With optB88-vdW, we obtain for scheelite-type NaReO₄(001) (11.5 Å thick) (remark: doubtful: it includes the strain energy of another functional's geometry) a surface energy per unit area of 0.36 J m⁻².
Calculations on niobium selenide (NbSe₂) (R-3m) with PBE+D3(BJ) yield a cell volume per atom of 21.2 Å³ per atom. As measured, NbSe2 (P-6m2) has a volume of 22.24 Å³/atom (diffraction).
With DFT (LDA), we obtain for a neutral Zn vacancy (V(Zn)) in magnesium zinc oxide (Mg₃ZnO₄) (Pm-3m) (32 atoms per supercell) (remark: doubtful) a total magnetization of the cell of 0.301 μB and a largest local spin magnetic moment μ_spin of 0.026 μB.
Calculations on a Sn-on-In substitution (Sn(In)) (4-fold site) in indium gallium sulfide (InGaS₃) (P1) (1/6 substitution) with DFT-r2SCAN (remark: doubtful: it includes the strain energy of another functional's geometry) yield a ΔE_sub of 1.48 eV.
With HSE06@PBE, we obtain for beta-SnF₂(001) (8.2 Å thick) (remark: doubtful: the cells may differ in a second way, such as a distortion that only some of them made, so their differences needn't come from the stated change) an E_vac − E_VBM of 6.42 eV.
Calculations on FeCoNi intermetallic (I4mm) with DFT-PBEsol yield a lowest optical phonon frequency at Γ (imaginary shown as negative) of 166.1 1/cm.
With DFT-PBE, we obtain for a (11-20) slab of palladium bismuth antimonide (Pd₂BiSb) (P-6m2) (10.5 Å thick) an average nearest-neighbor distance of 2.726 angstrom, a distance between the top and bottom atomic planes of the slab of 8.576 angstrom and a separation of the closest pair of atoms of 2.634 angstrom.
With DFT-PBE, we obtain for a neutral Sc vacancy (V(Sc)) (site 1 of 3) in scandium aluminum nitride (Sc₇AlN₈) (Cmmm) (pure-element reservoirs, 32-atom supercell) (remark: doubtful: it includes the strain energy of another functional's geometry) a ΔE_f of 9.01 eV.